{"compound": "InGa4As3P2", "space_group": "R3m", "method": "DFT (LDA)", "theoretical minimum vertical band gap [eV]": 0.152}
{"compound": "Al1 Co1 Cu1", "space_group": "P3m1", "method": "DFT-r2SCAN", "polycrystalline shear wave velocity [km/s]": 3.373, "Debye characteristic temperature from elastic data [K]": 482.6}
{"compound": "Cl6 Cs1 Re1", "space_group": "R-3m", "system": "at 2 GPa", "method": "MACE-MPA-0 (machine-learned potential)", "mean atomic volume [Å³/atom]": 28.7}
{"compound": "Bi1 O4 Sc1", "space_group": "Cmmm", "method": "DFT-r2SCAN", "R at 589 nm [%]": 18.97, "optical constant n at 589 nm": 2.501, "extinction coefficient k at 589 nm": 0.298, "optical constant n at 193 nm": 2.599}
{"compound": "Co1 Cr1 Pt6", "space_group": "P4mm", "system": "-2% biaxial strain in the (001) plane", "method": "PBEsol+DMFT", "largest persistent d-electron local moment in the paramagnet [μB]": 3.295, "largest instantaneous d-electron local moment [μB]": 3.598}
{"compound": "ScAgLiAl", "space_group": "F-43m", "method": "DFT-r2SCAN", "VRH Poisson's ratio": 0.227, "polycrystalline longitudinal elastic wave velocity vl [km/s]": 5.768, "polycrystalline shear wave velocity [km/s]": 3.428, "Debye characteristic temperature from elastic data [K]": 441.0}
{"compound": "Ge3 Sr1 Te4", "space_group": "Pm", "method": "DFT-PBEsol", "B0 [GPa]": 35}
{"compound": "B5 N2 Sb3", "space_group": "Cm", "method": "DFT-r2SCAN", "formation enthalpy [eV atom⁻¹]": 0.58}
{"compound": "Ca1 Cd1", "space_group": "Pnma", "method": "DFT-r2SCAN", "formation enthalpy [eV atom⁻¹]": -0.33}
{"compound": "WGaCl6", "space_group": "F-43m", "method": "DFT (LDA)", "electronic DOS in a window of about ±0.2 eV centered on the Fermi energy [states/eV per atom]": 0.713}
{"compound": "B1 vanadium(IV) carbide", "method": "PET-MAD-S 1.6 (machine-learned potential)", "formation enthalpy [eV atom⁻¹]": -0.58, "expt.": "formation enthalpy -100.9 kJ/mol (NaCl type)"}
{"compound": "Na1 O8 P3", "space_group": "C2/m", "system": "-3% uniaxial strain along [001], other dimensions held", "method": "GW (G0W0@HSE06)", "theoretical VBM–CBM gap [eV]": 8.73}
{"compound": "Au7 Si2", "space_group": "P-3m1", "method": "DFT-HSE06", "theoretical VBM–CBM gap [eV]": 0.00}
{"compound": "zirconium orthogermanate", "space_group": "I4_1/a", "system": "-1.5% biaxial strain in the (001) plane, other dimensions held", "method": "DFT-HSE06", "theoretical minimum vertical band gap [eV]": 6.263, "strain energy [meV per atom]": 9.704, "avg. in-plane stress (+ = tension) [GPa]": -9.822}
{"compound": "Ag1 B2 Cu1 Se4", "space_group": "I-4", "system": "+1% biaxial strain in the (001) plane", "method": "DFT-HSE06", "theoretical minimum vertical band gap [eV]": 2.623, "strain energy [meV per atom]": 1.117, "avg. in-plane stress (+ = tension) [GPa]": 1.000}
{"compound": "C30H18", "space_group": "P2_1/c", "system": "at 6 GPa", "method": "r2SCAN+rVV10", "effective mass of electrons [m_e]": 1.34}
{"compound": "ordered In0.25Ga0.375Al0.375N", "space_group": "P3m1", "method": "DFT-PBEsol", "mean atomic volume [Å³/atom]": 12.0}
{"compound": "Nb1 Pt1 S6 Sn1", "space_group": "P3m1", "method": "DFT (LDA)", "electronic DOS in a window of about ±0.2 eV centered on the Fermi energy [states/eV per atom]": 0.266}
{"compound": "Cd2 Pb2 Se5 Sn1", "space_group": "Cm", "system": "on the lattice of Pb2Cd2ZnSe5", "method": "DFT-HSE06", "⟨dNN⟩ [Å]": 2.683, "average Sn-site bond length (4 nearest neighbors) [Å]": 2.800}
{"compound": "Hf3TaAu8", "space_group": "Immm", "method": "r2SCAN+SOC", "remark": "doubtful: it includes the strain energy of another functional's geometry", "formation enthalpy [eV atom⁻¹]": -0.42}
{"compound": "C5H9NO6S", "space_group": "P-1", "system": "+3% uniaxial strain along [001], other dimensions held", "method": "rVV10", "remark": "doubtful", "effective mass of electrons [m_e]": 4.46}
{"compound": "alpha-Ga2O3", "space_group": "R-3c", "system": "+2.4% biaxial strain in the (10-10) plane", "method": "DFT-PBEsol", "effective mass of electrons [m_e]": 0.21, "expt.": "Ga2O3 (alpha (corundum, rhombohedral), R-3c): electron mass 0.316 m_e (film, along c, infrared ellipsometry)"}
{"compound": "Ti2IrRh5", "space_group": "I4/mmm", "method": "RPA@r2SCAN", "formation enthalpy [eV atom⁻¹]": -0.66}
{"compound": "Cu1 Li8", "space_group": "I4/mmm", "system": "-2% biaxial strain in the (100) plane", "method": "DFT-r2SCAN", "density ρ [g/cm^3]": 1.260, "⟨dNN⟩ [Å]": 2.758, "distance from copper to the closest atom in its first coordination shell [Å]": 2.776}
{"compound": "As4 Be1 Mg1 Pb1 Sn1", "space_group": "P1", "method": "DFT-r2SCAN", "remark": "doubtful: the gap is so narrow that the bands may be inverted", "effective mass of electrons [m_e]": 0.20}
{"compound": "ordered Cd0.5Zn0.5Te", "space_group": "P-4m2", "method": "DFT-r2SCAN", "E_onset (α = 10 μm⁻¹) [eV]": 2.593, "R at 589 nm [%]": 27.36, "optical constant n at 589 nm": 3.179, "extinction coefficient k at 589 nm": 0.205, "optical constant n at 193 nm": 1.540, "extinction coefficient k at 193 nm": 2.396}
{"compound": "ordered Y3Sc0.5In0.5N4", "space_group": "P2/m", "method": "DFT-PBEsol", "effective mass of electrons [m_e]": 0.21}
{"compound": "Ca1 F4 H2", "space_group": "Fddd", "method": "GLLB-SC", "remark": "doubtful", "hole eff. mass (directional harmonic avg.) [m_e]": 2.329}
{"compound": "Ag5Cu3", "space_group": "P2/m", "system": "+1.6% biaxial strain in the (001) plane, other dimensions held", "method": "DFT-r2SCAN", "theoretical VBM–CBM gap [eV]": 0.00}
{"compound": "MnPt7", "space_group": "I4/mmm", "method": "PBEsol+DMFT", "largest persistent d-electron local moment in the paramagnet [μB]": 4.116, "largest instantaneous d-electron local moment [μB]": 4.200}
{"compound": "As2 Bi1 Ca4 Mg2 Sb1", "space_group": "Cm", "system": "+1% uniaxial strain along [001]", "method": "vdW-DF3-opt1", "theoretical VBM–CBM gap [eV]": 0.93}
{"compound": "tetragonal indium(II) telluride", "system": "+2.4% uniaxial strain along [001]", "method": "HISS", "E_onset (α = 10 μm⁻¹) [eV]": 1.963, "R at 589 nm [%]": 38.08, "optical constant n at 589 nm": 4.149, "extinction coefficient k at 589 nm": 0.541, "optical constant n at 193 nm": 1.165, "extinction coefficient k at 193 nm": 2.207}